{"formula": "Sc3InAl2N6", "sg": "P4mm", "case": "-0.8% biaxial strain in the (001) plane", "xc": "DFT (PBE)", "out-of-plane strain ε_⊥ for the (001) orientation [%]": 0.648}
{"formula": "SrHgPBr", "sg": "Pmm2", "case": "+2% uniaxial strain along [010], other dimensions held", "xc": "PBE+D3(BJ)", "remark": "doubtful", "ε_s": 13.1}
{"formula": "InBAsSb", "sg": "Pmm2, no. 25", "xc": "DFT (LDA)", "remark": "doubtful: it includes the strain energy of another functional's geometry", "formation energy [eV per atom]": 0.30}
{"formula": "PdCuNa4F8", "sg": "P-1, no. 2", "xc": "vdW-DF-cx", "magnetic moment [Bohr magnetons per atom]": 0.07}
{"formula": "In2CuAg5", "sg": "Pmm2, no. 25", "case": "under uniaxial strain of +3% in the [010] direction, other dimensions fixed", "xc": "DFT (PBE)", "DOS within ~0.2 eV of E_F [states/eV per atom]": 0.346, "strain energy [meV/atom]": 5.297, "uniaxial stress (+ tensile, − compressive) [GPa]": 2.799}
{"formula": "MoPI", "sg": "P-6m2, no. 187", "xc": "r2SCAN+rVV10", "magnetic moment [Bohr magnetons per atom]": 0.38}
{"formula": "Hf2VSe6", "case": "sheet, -1% biaxial strain in its plane", "xc": "DFT (PBE)", "magnetic moment [Bohr magnetons per atom]": 0.13}
{"formula": "FeMnBr4", "case": "2D slab, ΔL/L_0 = +4% along the in-plane direction orthogonal to a shortest lattice vector, other dimensions clamped", "xc": "DFT (PBEsol)", "D(E_F) [states/eV per atom]": 0.867, "electron spin polarization in an energy window around E_F [%]": -100, "max. atomic spin moment m_s [Bohr magnetons]": 4.360, "strain energy [meV/atom]": 6.551, "uniaxial membrane stress (negative in compression) [N/m]": 1.270}
{"formula": "ordered CoGa0.5Al0.5", "sg": "P4/mmm, no. 123", "case": "+2% biaxial strain parallel to (110)", "xc": "LAK", "computed band gap E_g [eV]": 0.00}
{"formula": "Lu2SbBi", "sg": "R-3m, no. 166", "xc": "MACE-MPA-0 (machine-learned potential)", "V/N [A^3/atom]": 29.0}
{"formula": "ordered In0.75Al0.25N", "sg": "Pm, no. 6", "case": "+0.75% biaxial strain parallel to (100)", "xc": "DFT (PBEsol)", "computed lowest direct band-gap energy E_dir [eV]": 0.358}
{"formula": "In2Fe6Tb3", "sg": "Im-3m, no. 229", "xc": "DFT (PBE)", "cell parameter a [Å]": 9.260}
{"formula": "Sb2Te3", "sg": "R-3m", "case": "+3% uniaxial strain along [11-20]", "lab value": "unstrained Sb2Te3 (R-3m): band gap 0.28 eV", "xc": "hybrid DFT (HSE06)", "remark": "doubtful: the step to a band edge, which was taken from another method's bands, may not hold here", "computed band gap E_g [eV]": 0.00}
{"formula": "VSSe", "sg": "P-6m2", "case": "+2% biaxial strain in the (0001) plane", "xc": "PBE+D3(BJ)", "cell parameter a [Å]": 3.280, "c-axis lattice parameter [Å]": 11.79, "ρ [g cm⁻³]": 4.895, "mean nearest-neighbour distance [Å]": 2.430, "smallest first-neighbour distance of sulfur [Å]": 2.382, "longest S bond length in the first coordination shell [Å]": 2.382}
{"formula": "tetragonal LiH2N", "case": "at 6 GPa", "xc": "DFT (PBEsol)", "remark": "doubtful", "optical birefringence (extraordinary minus ordinary)": 0.036}
{"formula": "ordered MgSe0.75Te0.25", "sg": "P3m1, no. 156", "case": "+1.6% [1-100] uniaxial strain", "xc": "DFT (PBEsol)", "wavenumber of the lowest-lying optical phonon at the Brillouin zone centre (negative if imaginary) [1/cm]": 32.92, "ε_∞ (isotropic average)": 5.019, "n_∞ (orientational average)": 2.240}